DFT results

Q: What does r²SCAN+rVV10 give for Y2CoSe2F4 (Cm)?
A: The E_form is -3.1 eV/atom.

Task: estimate the r²SCAN+D4 result for CdC2Br2 (R-3m).
Answer: ρ_calc 4.39 g/cm3, energy relative to the most stable decomposition products 27 meV per atom and DOS(EF) 0.01 per eV per atom

Q: What does r2SCAN meta-GGA give for Ba5GeN2 (P-62c)?
A: The net spin moment is 0.0 Bohr magnetons per atom.

Q: What does r2SCAN meta-GGA give for AlGaLa (#191)?
A: The average volume per atom is 25 Å3/atom.

Task: estimate the r2SCAN meta-GGA result for Mg4Co5Ru3 (P-6m2).
Answer: ρ_calc 6.75 g/cm3, energy relative to the most stable decomposition products 146 meV per atom, cohesive energy (E_coh) 4.04 eV/atom and DOS(EF) 0.83 per eV per atom

Q: What does r²SCAN+rVV10 give for AlCrPtSe4 (#10) (remark: the magnetic order is undecided)?
A: The maximum on-site magnetic moment is 2.98 μB, the saturation magnetization is 0.00 T, the abs(P(EF)) is 0.00 % and the E(lowest non-FM order) − E(FM) is -1 meV per magnetic atom.

Task: estimate the r²SCAN+U result for LiV2O5 (Pnma).
Answer: bulk modulus B 74 GPa

Task: estimate the r2SCAN meta-GGA result for CuF7Ni (#15).
Answer: E_form -1.6 eV/atom

Q: What does GW (G₀W₀@r²SCAN) give for BeCN2 (#166)?
A: The computed electronic band gap is 6.1 eV.

Q: What does r2SCAN meta-GGA give for AuScSi (#216)?
A: The relative energy of the ZrBeSi-type structure is 2 meV per atom.

Task: estimate the r2SCAN meta-GGA result for O5Y2Zn2 (#14).
Answer: net spin moment 0.0 Bohr magnetons per atom

Q: What does PET-MAD, harmonic, on a structure that the potential relaxed and DFT didn't give for OSi2Ti5 (#12)?
A: The frequency of the softest zone-centre optic mode with a machine-learning interatomic potential (negative when imaginary) is 177 cm⁻¹, the highest Γ-point phonon frequency without LO-TO splitting (machine-learning potential) is 463 cm⁻¹, the minimum phonon frequency over cell-doubling q-points with a machine-learned interatomic potential (negative values denote imaginary frequencies) is 102 cm⁻¹, the MLIP minimum phonon frequency ω_min (negative if imaginary, otherwise 0) is 0 cm⁻¹, the MLIP maximum phonon frequency is 463 cm⁻¹ and the average vibrational frequency calculated with a machine-learned force field is 281 cm⁻¹.

As measured, S2Sn (P-3m1) has a smallest direct gap of 2.88 eV (optical measurement).
Q: What does HSE06 hybrid DFT give for S2Sn (#194)?
A: The computed Eg^dir is 1.13 eV.

Q: What does r2SCAN meta-GGA give for BIrMn (#62)?
A: The bulk modulus B is 216 GPa.

Q: What does G0W0 with spin-orbit coupling give for Al2GeO5 (#15)?
A: The computed electronic band gap is 7.4 eV.

Task: estimate the r2SCAN meta-GGA result for Ga3N4Y (#194).
Answer: ρ_calc 5.81 g/cm3, energy relative to the most stable decomposition products 319 meV per atom and cohesive energy (E_coh) 4.63 eV/atom